First-principles data

According to DFT (PBE), ZnZr2NiIn [Cmmm] has a ΔHf of -0.43 eV atom⁻¹.
At the DFT (PBEsol) level, InGaNSb [Pm] shows a ΔHf of 0.06 eV atom⁻¹.
At the PET-OMAD-S (machine-learned potential) level, Ca3VN3 [Cmcm] shows a ΔHf of -1.16 eV atom⁻¹.
At the PET-OMAD-S (machine-learned potential) level, SnHgSeTe [P4/mmm] shows a ΔHf of -0.20 eV atom⁻¹.
According to DFT (r2SCAN), Pb2TiNbO6 [Amm2] (remark: doubtful: it includes the strain energy of another functional's geometry) has a ΔHf of -2.37 eV atom⁻¹.
According to PET-OMat-S (machine-learned potential), MgHfHg6 [P-6m2] has a ΔHf of 0.02 eV atom⁻¹.
As measured, Fe3Al (Fm-3m) has a formation enthalpy of -78 kJ/mol (assessed experimental data). At the DFT (PBE) level, Fe3Al [Fm-3m] (remark: doubtful: it includes the strain energy of another functional's geometry) shows a ΔHf of -0.17 eV atom⁻¹.
At the DFT (PBE) level, AgInCr2O8 [I-4] (remark: doubtful) shows a ΔHf of -1.43 eV atom⁻¹.
Experimentally, SnO2 (tetragonal, P42/mnm) has a formation enthalpy of -580.7 kJ/mol (298 K). According to DFT (PBE), tin(IV) oxide [P63/mmc] has a ΔHf of -0.97 eV atom⁻¹.
According to DFT (PBEsol), SrCd2S3 [Cmmm] has a ΔHf of -0.86 eV atom⁻¹.
In experiments on GeSe (Pnma), the formation enthalpy is -50.3 kJ/mol (298.15 K, fluorine combustion calorimetry). At the DFT (LDA) level, rock-salt germanium(II) selenide shows a ΔHf of -0.25 eV atom⁻¹.
According to rSCAN, CoPd3 [P4/mmm] (remark: doubtful: it includes the strain energy of another functional's geometry) has a ΔHf of 0.04 eV atom⁻¹.
At the r²SCAN+rVV10 level, WSSe [P-6m2] shows a ΔHf of -0.77 eV atom⁻¹.
At the DFT (PBE) level, CuPt-ordered GaAs0.5Sb0.5 shows a ΔHf of -0.22 eV atom⁻¹.
At the SevenNet-0 (machine-learned potential) level, Ba2SiN2Cl2 [C2/m] shows a ΔHf of -1.40 eV atom⁻¹.
According to r²SCAN+D3(BJ), InGa3P2Sb2 [Pm] (remark: doubtful: it includes the strain energy of another functional's geometry) has a ΔHf of -0.22 eV atom⁻¹.
According to DFT (PBEsol), briartite (Cu2FeGeS4) has a ΔHf of -0.36 eV atom⁻¹.
According to PET-MAD-S 1.6 (machine-learned potential), W3HfSe5Te3 [Pm] (remark: doubtful: it includes the strain energy of another functional's geometry) has a ΔHf of -0.55 eV atom⁻¹.
According to DFT (PBE), La2YAlO6 [P3m1] has a ΔHf of -3.08 eV atom⁻¹.
At the DFT (LDA) level, Sc2GeSb2Te7 [P-3m1] shows a ΔHf of -0.54 eV atom⁻¹.
According to WC, Ba2TiVS6 [P-3m1] (remark: doubtful: it includes the strain energy of another functional's geometry) has a ΔHf of -1.75 eV atom⁻¹.
At the PET-MAD-S 1.6 (machine-learned potential) level, Hg6S5Se [P3m1] shows a ΔHf of -0.23 eV atom⁻¹.
At the AM05 level, Cs2LiGaCl6 [Fm-3m] (remark: doubtful: it includes the strain energy of another functional's geometry) shows a ΔHf of -1.58 eV atom⁻¹.
According to r²SCAN+rVV10, tin monocarbide [P-6m2] has a ΔHf of 1.59 eV atom⁻¹.
Experiment gives NaBO2 (R-3c) a formation enthalpy of -2.531 eV/atom (298 K). According to MACE-MPA-0 (machine-learned potential), sodium metaborate [Amm2] has a ΔHf of -2.19 eV atom⁻¹.
According to DFT (PBE), CdZnSiTe4 [Aem2] (remark: doubtful: it includes the strain energy of another functional's geometry) has a ΔHf of -0.26 eV atom⁻¹.
At the DFT (r2SCAN) level, Cu3Sn4O12 [Im-3] shows a ΔHf of -1.39 eV atom⁻¹.
At the DFT (LDA) level, MgCdHf2O6 [R3] shows a ΔHf of -3.23 eV atom⁻¹.
According to RPBE, Na3Au3Sb2 [R-3m] (remark: doubtful: it includes the strain energy of another functional's geometry) has a ΔHf of -0.39 eV atom⁻¹.
At the DFT (LDA) level, PdCo2Si3 [P4mm] shows a ΔHf of -0.52 eV atom⁻¹.
When MnAs (P63/mmc) is measured, the formation enthalpy is -56.9 kJ/mol (298.15 K). According to DFT (r2SCAN), manganese monoarsenide [P63/mmc] (P63/mmc before relaxation) (remark: doubtful) has a ΔHf of -0.47 eV atom⁻¹.
At the PET-OMat-S (machine-learned potential) level, Gd3CSb [Pm-3m] shows a ΔHf of -0.65 eV atom⁻¹.